DFT results

* diamond cubic Si (Fd-3m): PET-OMat-S (machine-learned potential) isotropic aggregate V_S 5.118 km/s, θ_D from elastic constants 616.7 K; vs experimental value: transverse speed of sound = 5.3 km/s (cubic), Debye temperature = 645 K (compiled low-temperature limit)
* ordered Rb0.5K0.5Au (Fm-3m), under 4 GPa pressure: r²SCAN lowest zone-center optical phonon frequency (negative if imaginary) 49.40 1/cm
* Ga8P7Sb (Cm), +4.5% uniaxial strain along [010]: GGA-PBE a-axis lattice constant 26.71 Å, cell parameter along the b axis 4.121 Å, unit-cell edge length c 6.739 Å, D_calc 4.147 g cm⁻³, nearest-neighbor distance averaged over all atoms 2.402 Å, shortest P–neighbor distance in the first coordination shell 2.343 Å
* La2Ni5Cu5 (Amm2): PET-OMat-S (machine-learned potential) G_H 48.66 GPa, Hill Young's modulus E_H 128.0 GPa